Calculated properties

* tetragonal Mg2AgAlS4 in I-42m, no. 121: DFT (PBEsol) ⟨ε∞⟩ 5.026, direction-averaged n(0) 2.242, optical birefringence (extraordinary minus ordinary) -0.070
* monoclinic La2Ag2O5 in C2/m, no. 12, pressurized to 2 GPa: DFT (r2SCAN) cell volume per atom 14.9 Å3/atom
* cubic LiLaPtSn in F-43m, no. 216: PET-OMAD-S (machine-learned potential) lowest ω_opt(Γ) (< 0 if imaginary) 72.29 cm⁻¹
* tetragonal PdCu4 in I4/m, no. 87: DFT-LDA cell volume per atom 11.5 Å3/atom; vs experiment: PdCu4 (P42/m): volume 12.44 Å³/atom (diffraction)
* tetragonal GaAl2N2Sb in I-4m2, no. 119: hybrid DFT (HSE06) density of states within about 0.2 eV of the Fermi energy 0.326 states/eV per atom
* 2H-SnS2 in P-3m1, no. 164: r2SCAN+D3(BJ) lattice parameter along the a axis 3.659 Å, c-axis lattice parameter 5.955 Å, density ρ 4.397 g/cm3, mean nearest-neighbour distance 2.569 Å, average nearest-neighbor distance around Sn (CN = 6) 2.569 Å; vs experiment: a = 3.649, c = 5.902 Å (single crystal, grown by chlorine vapor transport, 730-680 C, X-ray diffraction), density 4.5 g/cm³ (288 to 298 K)
* monoclinic Li2Ba2ZrS5 in C2/m, no. 12, -1% equibiaxial strain in (001): DFT (PBEsol) (remark: doubtful) ⟨ε∞⟩ 6.273, direction-averaged n(0) 2.505
* tetragonal GePtO4 in I41md, no. 109: hybrid DFT (HSE06) formation enthalpy -1.11 eV atom⁻¹
* cubic InTe in Fm-3m, no. 225, uniaxially strained by -2% along [111]: HISS lowest ω_opt(Γ) (< 0 if imaginary) 74.53 cm⁻¹
* tetragonal GeS2 in P42/mnm, no. 136: hybrid DFT (HSE06) calculated bandgap 0.15 eV; vs experiment: GeS2 (phase not stated): band gap 3.4 eV
* tetragonal YOs2GeAs in I4mm, no. 107: SG4 formation enthalpy -0.45 eV atom⁻¹
* trigonal ZrVI6 in P-31m, no. 162: rVV10 (remark: not the ground state) cell volume per atom 37.3 Å3/atom
* hexagonal Mg3Ru in P63/mmc, no. 194: MACE-MPA-0 (machine-learned potential) (remark: without LO-TO splitting) highest phonon wavenumber at q = 0 (without LO–TO splitting) 352 cm⁻¹
* cubic Ti7Ir in Pm-3, no. 200: OFR2 density of states within about 0.2 eV of the Fermi energy 1.881 states/eV per atom
* tetragonal Ca2ScTaO6 in P4/mmm, no. 123: SevenNet-0 (machine-learned potential) cell volume per atom 13.2 Å3/atom
* orthorhombic Ba2CaO3 in Immm, no. 71: hybrid DFT (HSE06) cell volume per atom 18.6 Å3/atom
* trigonal ZrNiAgAl in P-3m1, no. 164: DFT (PBEsol) bulk modulus K 140 GPa
* tetragonal W3Ge4 in I4/mmm, no. 139: SevenNet-0 (machine-learned potential) lowest ω_opt(Γ) (< 0 if imaginary) 25.18 cm⁻¹
* tetragonal FrCdICl2 in P4/mmm, no. 123: LDA+SOC electron effective mass 0.16 m0
* cubic RhSbSe in P213, no. 198, pressurized to 10 GPa: hybrid DFT (HSE06) calculated minimum direct band gap 1.626 eV
* cubic CuAuSn in F-43m, no. 216: BLYP calculated bandgap 0.00 eV
* AlBPSb in P3m1, +1% biaxial strain in the (0001) plane: r2SCAN+D3(BJ) cell volume per atom 19.6 Å3/atom
* B1 ScS: r2SCAN-L density of states within about 0.2 eV of the Fermi energy 0.546 states/eV per atom, average band velocity magnitude at EF 7.074 10⁵ m/s
* monoclinic Mg2SiGeO6 in C2/m, no. 12: DFT (r2SCAN) cell volume per atom 8.6 Å3/atom
* cubic CaAlF6 in Fm-3m, no. 225: WC density of states within about 0.2 eV of the Fermi energy 1.392 states/eV per atom
* ZrVBr6 in P-31m: HSE06+D3(BJ) (remark: doubtful) directionally averaged hole effective mass (harmonic mean) 2.538 m0
* rhombohedral Ca2AgPt3 in R-3m, no. 166: DFT (r2SCAN) density of states within about 0.2 eV of the Fermi energy 0.499 states/eV per atom
* orthorhombic HgZnSTe in I212121, no. 24, uniaxially strained by -0.75% along [001]: DFT (PBEsol) lowest ω_opt(Γ) (< 0 if imaginary) 34.94 cm⁻¹, κl,avg (300 K) 1.810 W m⁻¹ K⁻¹, isotropic average of the lattice thermal conductivity tensor at 300 K in the absence of isotopic disorder 1.826 W m⁻¹ K⁻¹
* orthorhombic Li2PbSSe2 in Cmc21, no. 36: rSCAN electron effective mass 0.76 m0
* Cs3KAg2P2 in Pm: DFT (PBEsol) bulk modulus K 21 GPa
* tetragonal Ba3Ti2Se6 in I4/mmm, no. 139, lattice fixed to that of Ba3Ti2S6: MS-B86bl (remark: doubtful: the cells may be in different spin or electronic states, so their differences needn't come from the stated change) density of states within about 0.4 eV of the Fermi energy 0.556 states/eV per atom
* rhombohedral BaSiO3 in R-3m, no. 166, uniaxially strained by -3% along [1-100]: DFT (r2SCAN) calculated minimum direct band gap 4.774 eV